DFT results

DFT-PBE predicts that Pb2GeSi5 in Cmm2, #35 (+1.6% strain along [001], no Poisson relaxation) has a calculated VBM–CBM gap of 0.0 eV. PBE+D3(BJ) gives alpha-beryllium sulfate (uniaxial [110] strain of -3%) a volume of 11 Å^3/atom. As measured, unstrained BeSO4 (I-4) has a volume of 11.59 Å³/atom (diffraction). DFT-r2SCAN predicts that SnSi2O6 in C2, #5 has a lattice parameter along the a axis of 9.219 Å, a b lattice parameter of 4.839 Å, a lattice constant c of 5.668 Å, a ρ_calc of 3.558 g cm⁻³, an average nearest-neighbor distance of 1.653 Å and a ∠(a, c) of the conventional cell of 90.56 deg. DFT-r2SCAN gives CdZnTe2 in R3m (-1.5% biaxial strain in the (0001) plane) (remark: doubtful: it includes the strain energy of another functional's geometry) a strain energy per atom of 15.05 meV/atom. PBE+D3(BJ) gives MgSnO2 in P4mm (at 2 GPa) a lowest q = 0 optical phonon frequency ν_opt (minus sign if imaginary) of 212.0 cm^-1. PET-OMat-S (machine-learned potential) predicts that the hafnium tantalum carbide HfTa3C4 in Pmmm, #47 has a G_Hill of 185.2 GPa and a VRH-averaged elastic modulus E of 458.3 GPa. DFT-PBEsol gives a 2D sheet of Ti4SeS7 (+0.75% uniaxial strain along the shortest lattice vector) a vertical distance between the top and bottom atoms of 3.043 Å. DFT-PBEsol predicts that TiSi3C4 in P3m1 has a volume of 11 Å^3/atom. GW (G0W0 from PBE) gives the aluminum gallium nitride AlGaN2 in P3m1, #156 (-2% biaxial strain parallel to (11-20)) a calculated lowest direct band-gap energy E_dir of 4.484 eV. DFT-PBE gives ZrSiC2 in P3m1, #156 (remark: without LO-TO splitting) a maximum zone-center phonon frequency (no LO-TO splitting) of 848 cm^-1. MEAM (force field) predicts that intermetallic Fe3Co4Ni5 in P2/m, #10 has an incompressibility of 203 GPa. PET-OMat-S (machine-learned potential) predicts that thortveitite-type magnesium pyroarsenate in C2/m, #12 (uniaxial [100] strain of +1%) has a strain energy per atom of 0.368 meV/atom and a σ_uniaxial (tensile > 0) of 0.967 GPa. PET-OMat-S (machine-learned potential) gives TaSiC2 in P3m1, #156 (-1.2% biaxial strain parallel to (0001)) a volume of 12 Å^3/atom. DFT-PBEsol gives PtCu in P4mm (-4.5% uniaxial strain along [100], other dimensions held) a DOS within ~0.2 eV of E_F of 0.723 states/eV per atom. DFT-PBEsol gives intermetallic Eu2CdZn in P4/mmm, #123 (at a pressure of 1 GPa) a volume change of -2.292 %. MACE-MPA-0 (machine-learned potential) gives palladium in R-3m, #166 a volume of 16 Å^3/atom. As measured, Pd (Fm-3m) has a volume of 14.75 Å³/atom (diffraction). DFT-HSE06 predicts that the sodium lithium vanadium oxide NaLiV2O6 in C2/c, #15 (+2% biaxial strain parallel to (001)) has a calculated VBM–CBM gap of 4.6 eV. DFT-r2SCAN predicts that antiperovskite Ca3PbO in Pm-3m, #221 (+2% strain along [110], no Poisson relaxation) (remark: without LO-TO splitting) has a maximum zone-center phonon frequency (no LO-TO splitting) of 293 cm^-1. DFT-PBEsol predicts that intermetallic Ti2MoPt in Fm-3m, #225 has an elastic modulus C44 of 80.73 GPa, a Poisson's ratio (Voigt–Reuss–Hill average) of 0.303, a longitudinal sound velocity v_l (polycrystalline) of 5.639 km/s, an isotropic aggregate V_S of 2.997 km/s and a θ_D from elastic constants of 404.4 K. PBE+D3(BJ) predicts that TaW3S7Se in P3m1, #156 has a ΔH_f of -1.0 eV atom⁻¹. DFT-PBEsol predicts that the hafnium titanium silicide HfTi3Si4 in Pm, #6 has a volume of 15 Å^3/atom. DFT-PBEsol gives Pb3HfTi2O9 in P4/mmm a ρ_calc of 9.043 g cm⁻³, an average nearest-neighbor distance of 2.126 Å, a lattice parameter along the a axis of 4.007 Å, a lattice constant c of 11.89 Å and a mean bond length between the Hf site and its 6 nearest neighbours of 2.036 Å. DFT-PBEsol predicts that cubic cesium silver antimony bromide has a hole eff. mass (directional harmonic avg.) of 0.312 m_e. DFT-PBE predicts that the barium magnesium sulfide BaMgS2 in R-3m, #166 has a volume of 25 Å^3/atom.